Computed values

crystal & space group & system & method & remark & result & experimental value \\
\hline
Ga5InN6 & P3m1 & substitutional arsenic impurity at the nitrogen site (As_N) (site 1 of 6), substitution level 1/18 & HSE06@PBE & - & calculated widest band gap in the vicinity of the Fermi level 1.548 eV; calculated ε(lowest unoccupied) − ε(highest occupied) 1.548 eV & - \\
Cu2ZnSnS4 & I-4 & neutral Cu-on-Zn antisite, 32-atom cell & DFT (r2SCAN) & - & calculated widest band gap in the vicinity of the Fermi level 0.475 eV; calculated ε(lowest unoccupied) − ε(highest occupied) 0.000 eV & - \\
AlNbO4 & Pbcn & neutral O vacancy (next to 1 Al and 2 Nb), 48-atom cell & DFT-PBEsol & - & calculated widest band gap in the vicinity of the Fermi level 2.597 eV; calculated ε(lowest unoccupied) − ε(highest occupied) 0.000 eV & - \\
Ge3BrI5 & P3m1 & neutral bromine vacancy (V_Br), 36-atom simulation cell & DFT (LDA) & doubtful: the moment doesn't fit the electron count, so bands are partly filled on this k-mesh & calculated widest band gap in the vicinity of the Fermi level 0.915 eV; calculated ε(lowest unoccupied) − ε(highest occupied) 0.000 eV & - \\
Zn5CdS3Se3 & P3m1 & substitutional gallium impurity at the zinc site (Ga_Zn) (site 5 of 5), 5% Ga doping & hybrid DFT (HSE06) & doubtful: the run may have ended in a false, metastable or unconverged electronic or spin state & calculated widest band gap in the vicinity of the Fermi level 1.240 eV; total spin moment per cell 0.000 μ_B; maximum atom-resolved spin moment 0.000 μ_B & - \\
HfZr2SiO8 & I-4 & Ga substituting for Si, 1 in 4 & DFT (r2SCAN) & - & calculated widest band gap in the vicinity of the Fermi level 4.688 eV; calculated ε(lowest unoccupied) − ε(highest occupied) 0.000 eV & - \\
ordered W0.5Mo0.5S1.25Se0.75 & P3m1 & - & HSE06@PBE & - & calculated widest band gap in the vicinity of the Fermi level 0.776 eV; calculated ε(lowest unoccupied) − ε(highest occupied) 0.776 eV & - \\
ilmenite-type lithium metaniobate & - & - & WC & - & calculated widest band gap in the vicinity of the Fermi level 3.901 eV; calculated ε(lowest unoccupied) − ε(highest occupied) 3.901 eV & LiNbO3 (R3c): optical gap 3.72 eV (single crystal, undoped) \\
InNaSe2 & R-3m & substitutional titanium impurity at the indium site (Ti_In), 25% Ti doping & HSEsol & doubtful & calculated widest band gap in the vicinity of the Fermi level 0.706 eV; total spin moment per cell 1 μ_B & - \\
3R-copper indium oxide & - & neutral oxygen vacancy (V_O), 28-atom simulation cell & AM05 & - & calculated widest band gap in the vicinity of the Fermi level 1.124 eV; calculated ε(lowest unoccupied) − ε(highest occupied) 1.124 eV & - \\
Ga3PAs2 & P3m1 & substitutional bismuth impurity at the arsenic site (Bi_As) (site 1 of 2), +0.5% biaxial strain in the (0001) plane (cubic {111}), 5.56% Bi substitution & DFT-PBE & - & calculated widest band gap in the vicinity of the Fermi level 0.307 eV; calculated ε(lowest unoccupied) − ε(highest occupied) 0.307 eV & - \\
Mo4S7Se & Pm & As substituting for S (site 2 of 7), 14.3% As & PBE+D3(BJ) & - & calculated widest band gap in the vicinity of the Fermi level 0.359 eV; calculated ε(lowest unoccupied) − ε(highest occupied) 0.000 eV & - \\
Ga2Al4Te3Se3 & - & freestanding sheet & hybrid DFT (HSE06) & - & calculated widest band gap in the vicinity of the Fermi level 2.434 eV; calculated ε(lowest unoccupied) − ε(highest occupied) 2.434 eV & - \\
2H-WSSe & P63mc & neutral Se vacancy, 24-atom cell & DFT (LDA) & - & calculated widest band gap in the vicinity of the Fermi level 0.332 eV; calculated ε(lowest unoccupied) − ε(highest occupied) 0.332 eV & WSSe (P3m1): optical gap 1.84 eV (film, 1 layer, photoluminescence band centre) \\
ordered InTe0.25Se0.5S0.25 & P3m1 & neutral antisite selenium on the indium sublattice (Se_In) (site 3 of 4), 32-atom simulation cell & WC & - & calculated widest band gap in the vicinity of the Fermi level 0.350 eV; calculated ε(lowest unoccupied) − ε(highest occupied) 0.000 eV & - \\
Al3BN4 & Cmc21 & substitutional silicon impurity at the boron site (Si_B), substitution level 1/8 & DFT-PBE & - & calculated widest band gap in the vicinity of the Fermi level 3.602 eV; calculated ε(lowest unoccupied) − ε(highest occupied) 0.000 eV & - \\